Simulation summary

Q: What does DFT-r2SCAN give for PtLaGeSi (space group Cmcm)?
A: The theoretical E$_g$^SOC is 0.00 eV.

Q: What does DFT-r2SCAN give for NiNbBiSe$_3$ (space group P2$_1$/m)?
A: The theoretical E$_g$^SOC is 0.00 eV.

Q: What does DFT-HSE06 give for PtTe (space group Cmcm)?
A: The theoretical E$_g$^SOC is 0.00 eV.
Experimentally, PtTe (R-3m) has a band gap of 0 eV (a metal, no gap).

Q: What does DFT-r2SCAN give for SrAu3Zn2 (space group P6/mmm)?
A: The theoretical E$_g$^SOC is 0.00 eV.

Task: estimate the DFT-r2SCAN result for Ir$_2$RhYB$_2$ (space group Cmmm).
Answer: theoretical E$_g$^SOC 0.00 eV

Task: estimate the DFT-HSE06 result for Zn$_2$Au$_2$Ca$_3$P$_4$ (space group P$\bar{3}$m1).
Answer: theoretical E$_g$^SOC 0.00 eV

Q: What does DFT-r2SCAN give for Pt$_3$PdV$_2$ (space group Pmm2)?
A: The theoretical E$_g$^SOC is 0.00 eV.

Q: What does DFT-r2SCAN give for PtRu$_2$Ti$_3$ (space group P4/mmm)?
A: The theoretical E$_g$^SOC is 0.00 eV.

Q: What does r²SCAN+rVV10 give for AgTl$_3$Cs$_4$Br$_8$ (space group R$\bar{3}$m)?
A: The theoretical E$_g$^SOC is 3.20 eV.

Task: estimate the r²SCAN+rVV10 result for Y$_4$SiTe$_2$Se (space group P2/m).
Answer: theoretical E$_g$^SOC 0.00 eV

Task: estimate the DFT-r2SCAN result for ErPt4In (space group F-43m) (remark: 4f levels left out).
Answer: theoretical E$_g$^SOC 0.00 eV

Q: What does r²SCAN+rVV10 give for PtTeS (space group P3m1)?
A: The theoretical E$_g$^SOC is 0.00 eV.

Q: What does DFT-HSE06 give for Cu$_4$SrSb$_2$ (space group P4$_2$/mnm)?
A: The theoretical E$_g$^SOC is 0.00 eV.

Task: estimate the DFT-HSE06 result for InBa$_2$GeSe$_5$ (space group Cmc2$_1$).
Answer: theoretical E$_g$^SOC 0.00 eV

Q: What does DFT-r2SCAN give for GaCuPtPd (space group Pmmm)?
A: The theoretical E$_g$^SOC is 0.00 eV.

Q: What does r²SCAN+rVV10 give for Bi$_4$In$_{15}$Sb (space group P4/mmm)?
A: The theoretical E$_g$^SOC is 0.00 eV.

Q: What does DFT-HSE06 give for Cu$_2$AgTeSe (space group P2$_1$/m)?
A: The theoretical E$_g$^SOC is 0.00 eV.

Q: What does DFT-r2SCAN give for Sn$_3$Rh$_2$CoMg$_3$ (space group P$\bar{6}$2m)?
A: The theoretical E$_g$^SOC is 0.00 eV.

Q: What does DFT-r2SCAN give for PuY$_2$CeP$_4$ (space group P2/m)?
A: The theoretical E$_g$^SOC is 0.00 eV.

Q: What does DFT-HSE06 give for AgSn2Sb3 (space group Cc)?
A: The theoretical E$_g$^SOC is 0.00 eV.

Task: estimate the DFT-r2SCAN result for Sn$_2$PdIr (space group Pmc2$_1$).
Answer: theoretical E$_g$^SOC 0.00 eV

Q: What does DFT-r2SCAN give for Rh$_5$TaSc$_4$ (space group P4/mmm)?
A: The theoretical E$_g$^SOC is 0.00 eV.

Q: What does DFT-r2SCAN give for Al$_3$Au$_2$NiZr$_3$ (space group P$\bar{6}$2m)?
A: The theoretical E$_g$^SOC is 0.00 eV.

Task: estimate the DFT-r2SCAN result for BaPt2Zn5 (space group Immm).
Answer: theoretical E$_g$^SOC 0.00 eV